Simulation summary

CdZnSe2 in P-4m2 by PBEsol+U → frequency of the lowest Γ-point optical mode (negative values denote imaginary frequencies) 54.26 cm⁻¹
hexagonal BN in No. 187 by vdW-DF-C09 → atomic volume 8.5 Å³/atom [measured: BN (F-43m): volume = 5.91 Å³/atom (diffraction)]
monoclinic ordered Hf₀.₅Zr₀.₅O₂ in No. 4, -1.2% biaxial strain in the (001) plane by DFT-PBEsol → me* 1.28 m0
tetragonal Ba₃Fe₂O₅S in No. 123 by DFT-PBEsol → D_calc 5.975 g cm⁻³, mean nearest-neighbour distance 2.278 angstrom, unit-cell parameter a 3.919 angstrom, c-axis lattice parameter 11.51 angstrom, average nearest-neighbor distance at the 22-coordinate S site 3.753 angstrom